Q: What does PBEsol give for BaIn2O4 (P6322)?
A: The ε_∞ (isotropic average) is 4.221 and the long-wavelength refractive index n_∞ averaged over polarisation directions is 2.054.

Q: What does PBEsol give for Cl3GaI2Na4 (Cm, no. 8)?
A: The ε_∞ (isotropic average) is 3.579 and the long-wavelength refractive index n_∞ averaged over polarisation directions is 1.892.

Q: What does PBEsol give for LaRb2Te4Y (P2/m, no. 10)?
A: The ε_∞ (isotropic average) is 6.535 and the long-wavelength refractive index n_∞ averaged over polarisation directions is 2.556.

Task: estimate the EV93 result for BaHgSe2 (Amm2, no. 38) (uniaxial [100] strain of +1%).
Answer: ε_∞ (isotropic average) 6.687 and long-wavelength refractive index n_∞ averaged over polarisation directions 2.586

Task: estimate the r²SCAN+D3(BJ)-ATM result for KNN (R3m, no. 160).
Answer: ε_∞ (isotropic average) 4.867, long-wavelength refractive index n_∞ averaged over polarisation directions 2.206 and birefringence n_∥ − n_⊥ relative to the optic axis -0.088
Experiment gives KNaNb2O6 (alloy, Amm2) an electronic permittivity of 4.8 (99% dense, 295 K, oscillator fit to infrared reflectivity and THz spectra). Experiment gives Na0.5K0.5NbO3 (alloy, Amm2) a refractive index of 2.23 (film, at 670 nm, along c, 298 K, approximate value, waveguide refractometry).

Q: What does PBEsol give for AlGa2InP4 (Pmm2, no. 25)?
A: The ε_∞ (isotropic average) is 10.21 and the long-wavelength refractive index n_∞ averaged over polarisation directions is 3.195.

Task: estimate the SOGGA result for BiCl6Fr (R-3, no. 148) (remark: doubtful).
Answer: ε_∞ (isotropic average) 3.889 and long-wavelength refractive index n_∞ averaged over polarisation directions 1.972

Task: estimate the PBEsol result for BrClFrI (R3m, no. 160).
Answer: ε_∞ (isotropic average) 3.806, long-wavelength refractive index n_∞ averaged over polarisation directions 1.951 and birefringence n_∥ − n_⊥ relative to the optic axis 0.538

Q: What does PBEsol give for CaGaAlSe2S2 (P21) (+1.6% biaxial strain in the (010) plane, other dimensions held) (remark: doubtful)?
A: The ε_∞ (isotropic average) is 5.641 and the long-wavelength refractive index n_∞ averaged over polarisation directions is 2.375.

Task: estimate the r²SCAN+D3(BJ)-ATM result for Na3AgBr3I (Cm).
Answer: ε_∞ (isotropic average) 2.651 and long-wavelength refractive index n_∞ averaged over polarisation directions 1.628

Task: estimate the PBEsol result for CsGaInO4Rb (I-4, no. 82).
Answer: ε_∞ (isotropic average) 3.668, long-wavelength refractive index n_∞ averaged over polarisation directions 1.915 and birefringence n_∥ − n_⊥ relative to the optic axis -0.034

Task: estimate the r²SCAN+D3(BJ)-ATM result for AuGeTaO5 (C2/c).
Answer: ε_∞ (isotropic average) 4.656 and long-wavelength refractive index n_∞ averaged over polarisation directions 2.158

Task: estimate the r²SCAN+D3(BJ) result for Mg2Cd2Te3S (Cm).
Answer: ε_∞ (isotropic average) 5.835 and long-wavelength refractive index n_∞ averaged over polarisation directions 2.416

Q: What does PBEsol give for Li2Se4SnTh (P2/m, no. 10) (remark: doubtful)?
A: The ε_∞ (isotropic average) is 9.235 and the long-wavelength refractive index n_∞ averaged over polarisation directions is 3.039.

Q: What does AK13 give for Ag3FS (R3, no. 146)?
A: The ε_∞ (isotropic average) is 5.164 and the long-wavelength refractive index n_∞ averaged over polarisation directions is 2.272.

Task: estimate the PBEsol result for Ga5AlN6 (Cmmm) (+2% biaxial strain in the (001) plane, other dimensions held) (remark: doubtful).
Answer: ε_∞ (isotropic average) 8.066 and long-wavelength refractive index n_∞ averaged over polarisation directions 2.840